crystal	symmetry	case	experiment	method	remark	result
Li2Pb2S3 (01-18) surface	R-3m	-	-	r²SCAN+rVV10	-	surface energy γ 0.42 J/m^2
Gd24Ga7BO48	Cm	-	-	r²SCAN	-	V/N 13.7 Å³/atom
Ti4GeC3	P63/mmc	-	-	r²SCAN	-	elongation of the Wulff shape 1.33; ECS flatness 1; proportion of the equilibrium particle surface occupied by the dominant facet type 54 %; weighted surface energy γ̄ (Wulff shape) 2.32 J/m^2; formation energy E_f of 5 nm NPs -0.739 eV atom⁻¹; equilibrium crystal shape (ECS) sphericity Ψ 0.92
MnPd4	I4/m	(001) surface	-	r²SCAN	-	surface energy γ 1.71 J/m^2
K4BaI6	Cmcm	-	-	r²SCAN+rVV10	-	ρ 3.65 g/cm^3; formation energy ΔE_cp relative to the most competing phases 24 meV atom⁻¹; atomisation energy per atom 3.11 eV atom⁻¹
BaSr4Au2O8	I4/mmm	-	-	an optimally tuned hybrid with spin-orbit coupling	-	computed bandgap 3.50 eV
YSn3	Amm2	-	YSn3 (Pm-3m): formation enthalpy -209.2 kJ/mol (calorimetry)	r²SCAN	-	ΔE_f -0.36 eV atom⁻¹
CoNiSb6 (10-1) surface	C2/m	spin-unpolarized	-	r²SCAN+rVV10	-	surface energy γ 0.85 J/m^2
Mg3V2O8	Cmce	-	-	HSE06 (on a learned potential's structures, which DFT didn't relax again where its forces were small, with any size correction from that potential's own relaxations, and in HSE06's lattice)	-	HSE06 diffusion barrier for interstitial copper along the most favourable path 0.786 eV
Gd3AlO6	Cmc2_1	-	-	r²SCAN+rVV10	the magnetic order is undecided	magnetic moment per atom 0.70 Bohr magnetons per atom
Ga11AlSi36C36N12	Cm	-	-	r²SCAN	-	magnetic moment per atom 0.00 Bohr magnetons per atom
Ti3CO2	Fddd	slab: large	-	RPBE	-	E_ad of F using RPBE -2.047 eV
CuGaSiSe4	I-4	-	-	r²SCAN+rVV10	-	ΔE_f -0.53 eV atom⁻¹
Hf2Ta3B6	Cmmm	-	-	r²SCAN	-	ρ 13.04 g/cm^3; formation energy ΔE_cp relative to the most competing phases 82 meV atom⁻¹; atomisation energy per atom 7.54 eV atom⁻¹; DOS(E_F) 0.18 per eV per atom
RhSbTe	P213	-	-	HSE	-	computed bandgap 0.76 eV
RbBaTaS4	Pnma	gap: HSE06, wavelength: 589, thickness: 500	-	r²SCAN with independent particles and HSE06's gap, where absorption reaches 1 per μm	-	optical absorption edge taken at α = 1 μm⁻¹ 3.46 eV